1. Ag4Al3Ga [C2/m, no. 12]: DFT-r2SCAN stiffness matrix element C11 187 GPa, stiffness matrix element C12 67.2 GPa, stiffness matrix element C13 60.7 GPa, stiffness matrix element C22 117 GPa, stiffness matrix element C23 93.2 GPa, stiffness matrix element C33 124 GPa
2. YVN2 [P63/mmc]: DFT-r2SCAN ΔE_hull 282 meV/atom, cohesive energy (E_coh) 5.97 eV per atom, volumetric mass density 6.21 g/cm^3
3. 3R-MoS2: r²SCAN+rVV10 computed direct-gap volume deformation potential aV -0.82 eV, bulk modulus (K) 38.3 GPa [measured: bulk modulus 49 GPa (3-layer polytype, powder, 300 K, synchrotron X-ray diffraction)]
4. Ce5CuSn3 [P63/mcm, no. 193]: DFT-r2SCAN electric field gradient Vzz at Cu -0.87 ×10²¹ V/m², quadrupole asymmetry parameter for copper 0.00, unsigned quadrupole coupling constant (QCC) of Cu 4.63 MHz, Cu NQR frequency ν_NQR (highest line) 2.31 MHz, electric field gradient Vzz at Sn -5.82 ×10²¹ V/m², quadrupole asymmetry parameter for tin 0.36
5. Fr3P [P63/mmc, no. 194]: r²SCAN+rVV10 average partial charge on francium by Bader partitioning 0.60 e, average partial charge on phosphorus by Bader partitioning -1.81 e
6. MgAl(HPO4)(PO4)·2H2O [P21, no. 4]: r²SCAN + SOC spin-splitting energy ΔE (VB) 0.00 meV, spin-splitting energy ΔE (CB) 0.00 meV
7. AuBaPdSr [Amm2, no. 38]: DFT-r2SCAN formation energy per atom -0.71 eV per atom
8. Ce2Cl3I3 [P-6, no. 174]: r²SCAN+U electron m* (∥ c) 40 mₑ
9. Cu2Cr3TiS8 [R-3m]: DFT-r2SCAN avg. Bader vol. (Cu) 13.3 Å3, avg. Bader vol. (Cr) 9.6 Å3, avg. Bader vol. (Ti) 8.8 Å3, avg. Bader vol. (S) 22.2 Å3
10. AlRu2Ta [P4/mmm, no. 123]: DFT-r2SCAN small-sphere absorption in water over the 400–700 nm range 5.9 μm²/μm³, small-sphere absorption in water over the 700–1350 nm range 3.0 μm²/μm³
11. CoGeNb4 [P4/mcc, no. 124]: DFT-r2SCAN B0 194 GPa
12. SrCoO3 [R-3m]: r²SCAN+U average partial charge on strontium by Bader partitioning 1.63 e, average partial charge on cobalt by Bader partitioning 1.75 e, average partial charge on oxygen by Bader partitioning -1.13 e